DFT results

[r2SCAN] D022 niobium trialuminide [No. 139]: volume = 15.8 Å³ per atom
[optB86b-vdW] 3R-niobium(IV) sulfide [No. 160]: density of states within about 0.2 eV of the Fermi energy = 0.931 states/eV per atom, ⟨v_F⟩ = 2.259 10⁵ m/s
[r2SCAN+SOC] Y2LuGaN [No. 123]: volume = 20.6 Å³ per atom
[r2SCAN+D3(BJ)-ATM] SrCaMo2O8 [No. 82]: static k value = 10.3
[PBEsol] SrMg7O8 [No. 156]: lowest optical-branch frequency at the BZ center (negative for an imaginary mode) = 103.9 cm^-1, direction-averaged optical dielectric constant = 3.203, static refractive index n(0) averaged over directions = 1.790, optical anisotropy Δn (n_e − n_o) = 0.007
[PBEsol] Sn2Pb2S3Se [No. 8]: heat of formation = -0.51 eV per atom
[r2SCANh] ScInS2 [No. 194], -4.5% biaxial (0001) strain at constant perpendicular cell length (remark: doubtful): computed minimum direct band gap = 2.210 eV
[optB88-vdW] Al2SSe2 [No. 8] (remark: doubtful: it includes the strain energy of another functional's geometry): heat of formation = -1.04 eV per atom
[r2SCAN] chalcopyrite magnesium silicon arsenide [No. 122], sheared by +5.4% between the [001] and [100] axes: total energy per atom referenced to zero strain = 10.13 meV/atom, stress in shear = 2.575 GPa
[EAM (force field)] CoAl2 [No. 225]: lowest optical-branch frequency at the BZ center (negative for an imaginary mode) = 237.8 cm^-1
[ωB97X] zircon (ZrSiO4): computed E_gap = 11.81 eV; vs experiment: band gap = 7.1 eV (estimate from synchrotron-excited luminescence spectra)
[r2SCAN] TaPt2 [Immm], at 6 GPa: density of states within about 0.2 eV of the Fermi energy = 0.480 states/eV per atom, ⟨v_F⟩ = 6.550 10⁵ m/s